Computed values

- KSnP [No. 186]: r²SCAN crystal density 3.532 g/cm³, average nearest-neighbor distance 2.831 Å, cell parameter a 4.005 Å, c-axis lattice parameter 12.78 Å, mean P-site bond distance (CN = 3) 2.635 Å
- CuSn3O4 [No. 99]: rev-vdW-DF2 crystal density 5.996 g/cm³, average nearest-neighbor distance 2.136 Å, cell parameter a 3.845 Å, c-axis lattice parameter 9.063 Å, mean Cu-site bond distance (CN = 4) 1.955 Å
- Re2Ag [No. 69]: PBEsol crystal density 17.16 g/cm³, average nearest-neighbor distance 2.612 Å, cell parameter a 2.870 Å, cell length b 4.526 Å, c-axis lattice parameter 14.32 Å, mean Re-site bond distance (CN = 14) 2.884 Å
- Sr2ZrNbO6 [P4/mmm]: PBEsol crystal density 5.612 g/cm³, average nearest-neighbor distance 2.187 Å, cell parameter a 4.068 Å, c-axis lattice parameter 8.141 Å, mean Nb-site bond distance (CN = 6) 2.020 Å
- NiAs (nickel arsenide) [No. 216]: PBEsol crystal density 6.263 g/cm³, average nearest-neighbor distance 2.258 Å, cell parameter a 5.214 Å, shortest distance between nickel and a neighbouring atom 2.258 Å; vs measured: NiAs (nickeline, P63/mmc): density = 7.78 g/cm³ (from specific gravity)
- LiCuO [No. 139]: PBE crystal density 4.104 g/cm³, average nearest-neighbor distance 1.895 Å, cell parameter a 8.502 Å, c-axis lattice parameter 3.873 Å, mean Cu-site bond distance (CN = 2) 1.858 Å; vs measured: a = 8.514, c = 3.809 Å (diffraction)
- Ba2Ru2N3F3 [No. 42]: PBE crystal density 4.888 g/cm³, average nearest-neighbor distance 2.229 Å, cell parameter a 7.758 Å, cell length b 13.90 Å, c-axis lattice parameter 7.257 Å, mean Ba-site bond distance (CN = 2) 2.790 Å
- tetragonal sodium niobate [No. 127]: LDA crystal density 4.732 g/cm³, average nearest-neighbor distance 2.062 Å, cell parameter a 5.410 Å, c-axis lattice parameter 3.930 Å, shortest distance between niobium and a neighbouring atom 1.965 Å; vs measured: a = 5.564, c = 3.943 Å (phase II, tetragonal, 873 K); NaNbO3 (orthorhombic, Pbcm): density = 4.55 g/cm³
- Au [Im-3m]: PBE crystal density 18.21 g/cm³, average nearest-neighbor distance 2.858 Å, cell parameter a 3.300 Å, mean Au-site bond distance (CN = 8) 2.858 Å; vs measured: Au (fc cubic, Fm-3m): density = 19.3 g/cm³ (293 K)
- B6AsSb5 [No. 156]: LDA crystal density 6.117 g/cm³, average nearest-neighbor distance 2.199 Å, cell parameter a 3.632 Å, c-axis lattice parameter 17.79 Å, mean B-site bond distance (CN = 4) 2.224 Å
- cubic perovskite calcium hafnate [No. 221]: PBE crystal density 6.412 g/cm³, average nearest-neighbor distance 2.221 Å, cell parameter a 4.102 Å, mean Hf-site bond distance (CN = 6) 2.051 Å
- ordered Ba0.5Ca0.5TaO3 [No. 121]: PBE crystal density 7.803 g/cm³, average nearest-neighbor distance 2.185 Å, cell parameter a 5.753 Å, c-axis lattice parameter 8.169 Å, mean Ba-site bond distance (CN = 12) 2.884 Å
- HgAl5 [No. 187]: r²SCAN crystal density 5.270 g/cm³, average nearest-neighbor distance 2.847 Å, cell parameter a 2.873 Å, c-axis lattice parameter 14.79 Å, mean Al-site bond distance (CN = 12) 2.897 Å
- Pb2ZnCl6 [No. 139]: PBE crystal density 5.126 g/cm³, average nearest-neighbor distance 2.681 Å, cell parameter a 4.828 Å, c-axis lattice parameter 19.25 Å, mean Zn-site bond distance (CN = 6) 2.419 Å
- InGaNSb [No. 156]: r²SCAN crystal density 6.126 g/cm³, average nearest-neighbor distance 2.192 Å, cell parameter a 3.905 Å, c-axis lattice parameter 6.573 Å, average distance from the Ga site to its first coordination shell 1.941 Å
- orthorhombic lead bromide: PBEsol crystal density 6.841 g/cm³, average nearest-neighbor distance 2.975 Å, cell parameter a 7.943 Å, cell length b 4.676 Å, c-axis lattice parameter 9.593 Å, average distance from the Br site to its first coordination shell 3.106 Å; vs measured: density = 6.667 g/cm³, a = 8.068, b = 4.767, c = 9.466 Å (on the paper's own axes)
- Hg4SeSTe2 [P4/mmm]: r²SCAN crystal density 9.529 g/cm³, average nearest-neighbor distance 2.928 Å, cell parameter a 5.897 Å, c-axis lattice parameter 5.855 Å, mean Hg-site bond distance (CN = 6) 2.942 Å
- Ta2VRu3Si3 [No. 38]: PBEsol crystal density 10.51 g/cm³, average nearest-neighbor distance 2.471 Å, cell parameter a 3.697 Å, cell length b 10.79 Å, c-axis lattice parameter 6.342 Å, mean Ta-site bond distance (CN = 11) 2.788 Å
- ordered Zr0.25Hf0.75Si [No. 36], ordered Cmc21 structure with 50% unlike-atom pairs: r²SCAN crystal density 8.986 g/cm³, average nearest-neighbor distance 2.580 Å, cell parameter a 7.551 Å, cell length b 10.49 Å, c-axis lattice parameter 6.896 Å
- half-Heusler TiFeSb: PBEsol crystal density 7.397 g/cm³, average nearest-neighbor distance 2.543 Å, cell parameter a 5.872 Å, mean Fe-site bond distance (CN = 8) 2.543 Å
- Ni [Fm-3m]: PBE crystal density 8.949 g/cm³, average nearest-neighbor distance 2.488 Å, cell parameter a 3.519 Å, mean Ni-site bond distance (CN = 12) 2.488 Å; vs measured: density = 8.9 g/cm³ (cubic, 293 K), a = 3.524 Å (fcc)
- BiSbS2 [P3m1]: PBE+D3(BJ) crystal density 6.385 g/cm³, average nearest-neighbor distance 2.784 Å, cell parameter a 4.050 Å, c-axis lattice parameter 21.69 Å, average distance from the S site to its first coordination shell 2.840 Å
- GeSc2Te4 [No. 160]: rev-vdW-DF2 crystal density 5.529 g/cm³, average nearest-neighbor distance 2.852 Å, cell parameter a 4.076 Å, c-axis lattice parameter 42.14 Å, mean Sc-site bond distance (CN = 6) 2.926 Å
- In2GaP3 [No. 156]: PBE crystal density 4.419 g/cm³, average nearest-neighbor distance 2.479 Å, cell parameter a 4.109 Å, c-axis lattice parameter 10.08 Å, mean P-site bond distance (CN = 4) 2.519 Å
- ordered ZnS0.5Se0.25Te0.25 [No. 1], ordered P1 structure with 54% unlike-atom pairs: PBE crystal density 4.767 g/cm³, average nearest-neighbor distance 2.412 Å, cell parameter a 6.977 Å, cell length b 8.067 Å, c-axis lattice parameter 8.068 Å
- Fe4N (tetrairon nitride) [No. 221]: PBEsol crystal density 7.850 g/cm³, average nearest-neighbor distance 1.997 Å, cell parameter a 3.689 Å, shortest distance between iron and a neighbouring atom 1.845 Å; vs measured: density = 7.21 g/cm³ (roaldite, γ'), a = 3.797 Å (γ', 293 K)
- ordered MgS0.8Se0.2 [No. 160]: PBE crystal density 2.295 g/cm³, average nearest-neighbor distance 2.474 Å, cell parameter a 4.065 Å, c-axis lattice parameter 49.85 Å, mean Mg-site bond distance (CN = 4) 2.491 Å
- Mo2Fe2N [No. 123]: PBEsol crystal density 9.327 g/cm³, average nearest-neighbor distance 2.057 Å, cell parameter a 3.749 Å, c-axis lattice parameter 4.023 Å, average distance from the Mo site to its first coordination shell 2.616 Å
- AuCrS2 [R-3m]: PBEsol (remark: not the ground state) crystal density 7.912 g/cm³, average nearest-neighbor distance 2.477 Å, cell parameter a 3.417 Å, c-axis lattice parameter 19.50 Å, mean Au-site bond distance (CN = 6) 2.740 Å; vs measured: a = 3.502, c = 21.531 Å (powder X-ray diffraction)
- rock-salt sodium iodide: PBEsol crystal density 3.787 g/cm³, average nearest-neighbor distance 3.203 Å, cell parameter a 6.406 Å, mean I-site bond distance (CN = 6) 3.203 Å; vs measured: density = 3.67 g/cm³ (nominal density), a = 6.46 Å (300 K)
- ordered Si0.625Ge0.375 [No. 215], -1% biaxial strain parallel to (110): PBEsol crystal density 3.607 g/cm³, average nearest-neighbor distance 2.361 Å, shortest Ge–neighbor distance in the first coordination shell 2.378 Å, maximum distance from Ge to its first-shell neighbors 2.389 Å, out-of-plane strain ε_⊥ for the (110) orientation 0.523 %
- TiSi5C6 [P31m]: PBE crystal density 3.297 g/cm³, average nearest-neighbor distance 1.901 Å, cell parameter a 5.464 Å, c-axis lattice parameter 5.072 Å, mean Ti-site bond distance (CN = 4) 2.052 Å